DFT results

1. Hf3Ga2 (P4/mbm, no. 127): DFT (PBE) net spin moment 0.00 μ_B/atom
2. Ba3Zr2Os2O12 (Pn-3m, no. 224): HSE06 hybrid DFT ΔH_f -2.50 eV atom⁻¹
3. K2NiBr6 (P4/mnc): HSE06 hybrid DFT calculated E_gap 0.91 eV
4. AlCrF5 (C2/c, no. 15): r2SCAN+U D_calc 3.44 g/cm^3, ΔE vs. competing phases 12 meV atom⁻¹
5. H3PO4 (phosphoric acid) (R3, no. 146): r2SCAN meta-GGA volume 10.9 Å³/atom; vs observed: H3PO4 (P212121): volume 8.90 Å³/atom (295 K, diffraction)
6. Mn2Fe2Ge (I4/mmm), double counting: fixed, kelvin: 600: PBEsol+DMFT at 600 K with a fixed double counting magnetic-ion share of the DMFT DOS at the gap edge where that share is smaller (0 if gapless or if a wide band sets the gap) 0.0 %
7. TlVCl3 (Pm-3m, no. 221): HSE06 hybrid DFT calculated smallest direct band-gap energy E_g,dir 3.62 eV, D_calc 4.83 g/cm^3
8. RbNaPtTe2 (Pmmn, no. 59): r2SCAN+rVV10 D_calc 6.08 g/cm^3, cohesive energy E_c 3.46 eV atom⁻¹
9. BaMg2Sb2 (P-3m1, no. 164): r2SCAN meta-GGA volume 32.5 Å³/atom; vs observed: volume 31.92 Å³/atom (diffraction)
10. K3CuO2 (P42/mnm, no. 136): HSE06 hybrid DFT calculated smallest direct band-gap energy E_g,dir 3.31 eV
11. Ba(OH)2·H2O (Pm, no. 6): r2SCAN+rVV10 D_calc 3.83 g/cm^3; vs observed: Ba(OH)2(H2O) (phase not stated): density 3.743 g/cm³ (powder, relative density)
12. Cs4AgBiSe (R3m, no. 160): r2SCAN meta-GGA net spin moment 0.00 μ_B/atom